DFT results

At the DFT (r2SCAN) level, Si_In in thallium indium phosphide (TlInP2) (Cm) (in-plane biaxial strain of -2%, (11-20) orientation (pseudocubic {110}), 1-in-9 substitution) shows a substitution energy of 1.12 eV.

At the DFT-PBE level, a TiTaSiGe(010) slab (Cm) (7.1 Å thin film) shows a density of states within about 0.2 eV of the Fermi level of 0.802 states/eV per atom.

According to vdW-DF-C09, V_As (q = 0) (next to 3 Al and 1 Ga) in ordered Ga1.5Al0.5NAs (P3m1) (32 atoms/cell) (remark: doubtful) has a density of states within about 0.4 eV of the Fermi level of 0.179 states/eV per atom.

According to PW91, a TiGeSi(001) slab (C2/c) (8.7 Å thin film) has a work function of 3.63 eV.

At the DFT (r2SCAN) level, ordered Sc0.5In0.25Al0.25N (Pmm2) shows a mean electron mass of 0.56 m_e.

At the DFT (LDA) level, a face-centered cubic Au(001) slab (12.5 Å thin film) shows a density of states within about 0.2 eV of the Fermi level of 0.330 states/eV per atom.

According to DFT-PBEsol, the (110) surface of Ni2CuZn3 (P4/mmm) (3.8 Å film) has a mean distance to the nearest neighbour of 2.430 Å, a distance between the film's outermost nuclei of 2.409 Å and a shortest distance between two atoms of 2.401 Å.

According to DFT (r2SCAN), a 2D slab of SnPtSeS3 has an energy of formation of -0.47 eV/atom.

According to DFT-PBE, a TiHfCN(110) slab (P4/mmm) (6.7 Å thin film) (remark: doubtful: it includes the strain energy of another functional's geometry) has a surface energy of 1.29 J/m2.

According to DFT-PBEsol, ZrGeSi (C2/c) has a density of states within about 0.2 eV of the Fermi level of 0.320 states/eV per atom.

At the PET-OMat-S (machine-learned potential) level, the (010) surface of Ag2InSn (P21/m) (4.9 Å film) shows a surface energy of 0.41 J/m2.

According to MS2, a neutral Si-on-Sn antisite in GeSiCSn (P63mc) (32-atom cell, from the pure elements) (remark: doubtful: it includes the strain energy of another functional's geometry) has a defect formation energy of 0.11 eV.

At the DFT (LDA) level, a neutral Hg-on-Cd antisite in CdHgTe2 (P3m1) (36-atom cell, from the pure elements) (remark: doubtful: it includes the strain energy of another functional's geometry) shows a defect formation energy of 0.29 eV.

According to HSE06@PBE, the (100) surface of ZrO2 (Pca21) (5.3 Å film) has an ionization energy of 8.55 eV.

According to PET-MAD-S 1.6 (machine-learned potential), an intermetallic BaPtZnGa(11-20) slab (R3m) (6.6 Å thin film) has a surface energy of 0.82 J/m2.

At the WC level, Zn_Cd in Li2CdGeSe4 (I-42m) (site fraction 1/5) shows a calculated widest gap near the Fermi level of 1.354 eV and a calculated gap between filled and empty levels of 1.354 eV. In experiments on undoped Li2CdGeSe4 (orthorhombic), the band gap is 2.5 eV.

At the DFT (LDA) level, a 2D slab of SnGePI (Pmn21) (1 layer thick) shows an ionization energy of 5.48 eV.

At the DFT-PBE level, VPtNi (Imm2) shows a lattice constant a of 2.689 Å, a lattice constant b of 3.657 Å, a lattice constant c of 8.026 Å, a density of 12.82 g/cm³, a mean distance to the nearest neighbour of 2.606 Å and a shortest distance between two atoms of 2.594 Å.

At the DFT-PBE level, a thin film exposing the (110) face of intermetallic AgCuAl2 (ca. 8 Å thick, outermost silver exchanged for palladium) shows a work function of 4.24 eV.

According to vdW-DF-cx, a thin film exposing the (11-20) face of aluminum nitride (AlN) (slab thickness of about 8 Å) has an ionization energy of 5.72 eV.

At the HSE06+D3(BJ)-ATM level, lanthanum yttrium nitride (LaY4N5) (R-3m) shows a calculated band gap of 0.97 eV.

At the DFT-PBEsol level, V_Ga (q = 0) (next to 3 As and 1 Sb) in ordered GaP0.25As0.5Sb0.25 (Pm) ((001) biaxial strain ε = -2.4% (indexed on the ordered crystal's axes), 32 atoms per cell) shows a calculated gap between filled and empty levels of 0.000 eV.

According to DFT-PBE, Sc2YInAl2N6 (P1) has a bulk modulus of 142 GPa.

At the DFT (r2SCAN) level, Si_P (site 4 of 5) in In6P5Sb (P1) (site fraction 1/15) (remark: doubtful: it includes the strain energy of another functional's geometry) shows a substitution energy of 1.71 eV.

According to DFT-PBEsol, Vac_Si (q = 0) in vanadium nickel silicide (VNiSi) (F-43m) (24 atoms/cell) has a net spin moment of the cell of 2.371 μB and a largest spin moment on one atom of 0.703 μB.

At the DFT (r2SCAN) level, Vac_V (q = 0) in cesium vanadium bromide (CsVBr3) (P63/mmc) (pure-element reservoirs, 30-atom supercell) (remark: not the ground state) shows a defect formation energy of 1.57 eV.

At the PET-OMat-S (machine-learned potential) level, Pd3Pt5Se8 (P1) shows a volume of 20.4 Å³/atom.

At the rev-vdW-DF2 level, a sheet of SnZnS2 (R3m) (4 layers) (remark: doubtful) shows an electron affinity of 4.51 eV.

According to DFT (LDA), KIF4 (Fmmm) has a calculated widest gap near the Fermi level of 2.464 eV and a calculated gap between filled and empty levels of 2.464 eV.

According to MACE-MPA-0 (machine-learned potential), intermetallic CaAg (Cmcm) has an energy of formation of -0.34 eV/atom. As measured, CaAg (Cmcm) has a formation enthalpy of -56 kJ/mol (alpha-TlI type, solution calorimetry).

At the PBE+D3(BJ) level, an In2CTe(11-20) slab (R3m) (8.0 Å thin film) (remark: doubtful: it includes the strain energy of another functional's geometry) shows a surface energy of 0.63 J/m2.

At the r2SCAN+SOC level, the (100) surface of lautite (CuAsS) (Pnma) (5.6 Å film) shows an electron affinity of 4.13 eV.